First-principles data

According to DFT-PBEsol, Fe3Mn2Pt4Au3 (P2/m) has a calculated energy gap of 0.0 eV.
At the DFT-r2SCAN level, FeGaO4 (P21/c) (constrained to the RuGaO4 lattice) shows a near-Fermi-level density of states (DOS, window half-width ≈ 0.4 eV) of 0.187 states/eV per atom, a spin polarisation in the vicinity of the Fermi level of -24.29 % and a largest on-site spin moment of 2.555 μB.
At the HSE06+D3(BJ) level, HfZr3STe7 (P3m1) (-1.6% biaxial strain in the (0001) plane) shows a near-Fermi-level density of states (DOS, window half-width ≈ 0.4 eV) of 0.190 states/eV per atom.
At the DFT-r2SCAN level, indium sesquioxide (C2/m) shows a calculated minimum direct energy gap of 1.283 eV. In the lab, In2O3 (cubic bixbyite, Ia-3) shows a band gap of 2.7 eV (single crystal, photoemission).
According to r2SCAN+D3(BJ), SSe5Sn2V (P3m1) (remark: doubtful: it includes the strain energy of another functional's geometry) has an E_f of -0.5 eV per atom.
At the DFT-HSE06 level, Mn5Ru (Amm2) (remark: doubtful: it relaxed to a cell whose proportions differ from the given one's by over 8%) shows a calculated energy gap of 0.0 eV.
At the PET-OMat-S (machine-learned potential) level, Sc3Ag3Te2Se4 (C2/m) (+2.25% shear strain between [001] and [010]) shows an E(ε) − E(0) of 0.353 meV atom⁻¹ and a shear component of the stress tensor of 0.204 GPa.
According to vdW-DF-cx, C4Cl3CoO4Si (R3) (-0.75% axial strain in the [11-20] direction) (remark: doubtful) has a m_e* of 7.73 m₀.